Computed values

- TiNiGe$_2$Si$_2$ [No. 22]: SevenNet-0 (machine-learned potential) volume 14.5 Å³ per atom
- CrTi$_2$VC$_4$ [No. 12]: GGA-PBEsol volume 9.1 Å³ per atom
- VTa2NbC4 [Pmm2], -0.75% uniaxial strain along [100]: PET-OMAD-S (machine-learned potential) volume 10.5 Å³ per atom
- InAlPBi [R3m]: LDA volume 27.6 Å³ per atom
- cubic Cu$_3$N: GGA-PBEsol volume 13.6 Å³ per atom [measured: volume 13.87 Å³/atom (diffraction)]
- BiP3 [R-3m], at 2 GPa: PET-MAD-S 1.6 (machine-learned potential) volume 22.6 Å³ per atom
- ScYAl2As4 [I4/mmm]: SevenNet-0 (machine-learned potential) volume 21.4 Å³ per atom
- BiSe [Fm-3m], at 1 GPa: GGA-PBEsol volume 28.3 Å³ per atom [measured: BiSe (Fm-3m) at ambient pressure: volume 26.87 Å³/atom (diffraction)]
- A-type Nd$_2$O$_3$, +1% biaxial strain in the (0001) plane: GGA-PBEsol volume 14.6 Å³ per atom [measured: unstrained Nd2O3 (P321): volume 15.35 Å³/atom (diffraction)]
- Ca2Mg4AsBi3 [Cm], +1.2% uniaxial strain along [001]: GGA-PBE volume 29.0 Å³ per atom
- Rh2O3(II)-type Ga$_2$O$_3$, -2.4% biaxial strain in the (001) plane: GGA-PBEsol volume 9.2 Å³ per atom [measured: unstrained Ga2O3 (C2/m): volume 10.44 Å³/atom (273 K, diffraction)]
- Al4HfTiO10 [Amm2], +1.2% biaxial strain in the (001) plane: GGA-PBEsol volume 10.8 Å³ per atom
- Hf2ZrTi2N5 [R-3m], +1.5% uniaxial strain along [0001]: MACE-MPA-0 (machine-learned potential) volume 11.0 Å³ per atom
- TiTa$_2$NbN$_4$ [No. 10]: GGA-PBEsol volume 10.2 Å³ per atom
- ordered GaP$_{0.5}$Sb$_{0.5}$ [No. 115]: r²SCAN volume 24.4 Å³ per atom
- AgTaS$_3$ [No. 161]: MACE-MPA-0 (machine-learned potential) volume 20.3 Å³ per atom [measured: AgTaS3 (Cmc21): volume 18.39 Å³/atom (diffraction)]
- Li$_3$CuO$_3$ [No. 136], +1.5% biaxial strain in the (001) plane: PET-OMat-S+D3(BJ) (machine-learned potential) volume 9.6 Å³ per atom
- ordered Hf$_{0.5}$Ti$_{0.5}$S$_2$ [No. 166]: GGA-PBEsol volume 16.9 Å³ per atom
- delta′-Ti2N [I41/amd], at 7.5 GPa: GGA-PBEsol volume 11.9 Å³ per atom [measured: Ti2N (I41/amd) at ambient pressure: volume 12.58 Å³/atom (diffraction)]
- Ag$_4$CuAl$_5$ [No. 187]: PET-MAD-S 1.6 (machine-learned potential) volume 15.9 Å³ per atom
- Ba2CaNb3O9 [Cmmm], +2% uniaxial strain along [100]: GGA-PBEsol volume 13.3 Å³ per atom
- Bi$_2$AlFeO$_6$ [No. 146]: GGA-PBEsol (remark: not the ground state) volume 11.7 Å³ per atom
- ordered PdGe$_{0.5}$Si$_{0.5}$ [No. 4], -1.5% biaxial strain in the (100) plane: PET-OMAD-S (machine-learned potential) (remark: doubtful: it relaxed to a cell whose proportions differ from the given one's by over 8%) volume 14.7 Å³ per atom
- ordered Mg$_{0.5}$Cd$_{0.5}$O [No. 156]: MACE-MPA-0 (machine-learned potential) volume 14.5 Å³ per atom